Simulation summary

1. TaNbS2F4 (P4/mmm), -3% uniaxial strain along [100]: CHGNet 0.3.0 (machine-learned potential) total energy per atom referenced to zero strain 14.82 meV per atom, stress along the uniaxial loading direction (positive for tension) -7.772 GPa
2. NbWTi2O8 (P2/m, no. 10), (010) biaxial strain, ε = +2%: TPSS density of states N(E) averaged over approximately EF ± 0.4 eV 0.458 states/eV per atom
3. HfSi2O6 (C222, no. 21): r2SCAN calculated lowest direct bandgap 5.768 eV
4. beta-Fe2PO5 (I4_1/amd, no. 141), external pressure of 5 GPa: LDA magnetic moment 0.00 μ_B/atom
5. HfCoSi (F-43m, no. 216), external pressure of 16 GPa: r2SCAN density of states N(E) averaged over approximately EF ± 0.2 eV 0.852 states/eV per atom, average Fermi velocity 2.283 10⁵ m/s, spin polarization near EF -68.16 %, largest atomic spin magnetic moment 0.632 Bohr magnetons
6. Zr2CoAg (Amm2), -1% biaxial strain in the (010) plane: PBE calculated band gap Eg 0.00 eV
7. Na2KS3 (Amm2, no. 38), ε_[100] = +0.75%, uniaxial: vdW-DF-cx effective mass of electrons 0.50 m₀
8. TiSiC2 (P3m1): PET-OMat-S+D3(BJ) (machine-learned potential) atomic volume 11.6 Å^3/atom
9. Hf2InC MAX phase (P63/mmc): PBE theoretical density 11.29 g/cc, mean NN distance 2.493 Å, a-axis length 3.324 Å, unit-cell parameter c 14.88 Å, mean bond length between the Hf site and its 3 nearest neighbours 2.271 Å; vs observed: density 11.57 g/cm³ (theoretical density from lattice parameters), a = 3.3, c = 14.73 Å (MAX phase)
10. Hf4CN3 (Cmmm, no. 65), ε_[100] = +3%, uniaxial: PBEsol atomic volume 11.7 Å^3/atom
11. YTaO4 (yttrium orthotantalate) (P-4m2, no. 115), external pressure of 4.5 GPa: GW (G0W0@PBE) calculated lowest direct bandgap 4.257 eV; vs observed: YTaO4 (C2/c) at ambient pressure: band gap 5.0 eV (transmittance)
12. SnReSeTe3 (P3m1, no. 156): rev-vdW-DF2 formation energy 0.08 eV/atom
13. RbLaS2 (R-3m, no. 166), (0001) biaxial strain, ε = +1%: PBEsol calculated band gap Eg 2.61 eV; vs observed: RbLaS2 (R-3m): optical gap 3.84 eV (at room temperature, from photoluminescence excitation spectra, on an Eu-doped single crystal)
14. Sr2TiNbO6 (P4/mmm), -2.4% uniaxial strain along [001]: PBEsol atomic volume 12.3 Å^3/atom
15. ZnFeO2 (P4/mmm): MACE-MPA-0 (machine-learned potential) (remark: without LO-TO splitting) highest Γ-point phonon frequency 344 1/cm
16. ordered AlSb0.25As0.75 (P-43m, no. 215): PET-OMAD-S+D3(BJ) (machine-learned potential) (remark: without LO-TO splitting) highest Γ-point phonon frequency 386 1/cm
17. Pt (platinum) (Fm-3m, no. 225): PBEsol elastic stiffness c44 79.98 GPa, VRH Poisson's ratio 0.392, longitudinal wave velocity of the polycrystalline aggregate 4.197 km s⁻¹, transverse wave speed cT in a polycrystalline solid 1.769 km s⁻¹, ΘD (elastic) 241.4 K; vs observed: C44 76 GPa (fcc), Poisson's ratio 0.39, longitudinal speed of sound 3.96 km/s (polycrystal, 293 K), transverse speed of sound 1.67 km/s (298 K), Debye temperature 240 K (calorimetric, low-temperature limit)
18. Cd6SeSTe4 (C222, no. 21): PBE calculated band gap Eg 0.47 eV
19. Zr4Al3 (P6/mmm, no. 191), +2.4% biaxial strain in (0001), no Poisson relaxation: PBEsol density of states N(E) averaged over approximately EF ± 0.2 eV 0.515 states/eV per atom, total energy per atom referenced to zero strain 18.66 meV per atom, average of the two in-plane principal stresses (tension taken as positive) 6.077 GPa
20. Hf2SnSiO8 (I-4m2): MACE-MPA-0+D3(BJ) (machine-learned potential) bulk elastic modulus 206 GPa
21. GeSb2Te4 (GST-124), sheet, +2% equibiaxial in-plane strain: PBEsol (remark: doubtful) ionisation energy 4.70 eV
22. Fe2Se3O9 (P6_3/m, no. 176), ε_[0001] = -1.5%, uniaxial: r2SCAN (remark: not the ground state) atomic volume 14.1 Å^3/atom; vs observed: unstrained Fe2Se3O9 (P63/m): volume 14.04 Å³/atom (293 K, diffraction)
23. ZrNbW2N4 (Pmm2, no. 25), (001) biaxial strain, ε = -1%: r2SCAN density of states N(E) averaged over approximately EF ± 0.2 eV 0.235 states/eV per atom, average of the two in-plane principal stresses (tension taken as positive) -6.922 GPa
24. Zr2Ti4NbN7 (R-3m, no. 166): PBE density of states N(E) averaged over approximately EF ± 0.4 eV 0.411 states/eV per atom
25. ZrN (P63/mmc), -0.8% biaxial strain in the (0001) plane: r2SCAN atomic volume 11.9 Å^3/atom; vs observed: unstrained ZrN (Fm-3m): volume 11.99 Å³/atom (diffraction)
26. Ti2HfO5 (Cm, no. 8), +2.4% biaxial strain in (001), no Poisson relaxation: PBE (remark: doubtful: it includes the strain energy of another functional's geometry) total energy per atom referenced to zero strain -4.572 meV per atom
27. Li2CdPb (Fm-3m): revPBE (remark: without LO-TO splitting) highest Γ-point phonon frequency 264 1/cm
28. SrCaSn2O6 (Imm2): revPBE (remark: doubtful: it includes the strain energy of another functional's geometry) formation energy -1.96 eV/atom
29. MgNd10FeSb4 (I422, no. 97): PBE atomic volume 29.9 Å^3/atom
30. CaBe3O8 (R-3, no. 148): SevenNet-l3i5 (machine-learned potential) formation energy -1.61 eV/atom
31. B5P3As2 (R3m, no. 160), ε_[0001] = +1.5%, uniaxial: PBEsol (remark: without LO-TO splitting) highest Γ-point phonon frequency 771 1/cm
32. NiVS4 (P-6m2, no. 187): LDA (remark: doubtful: it includes the strain energy of another functional's geometry) formation energy -0.69 eV/atom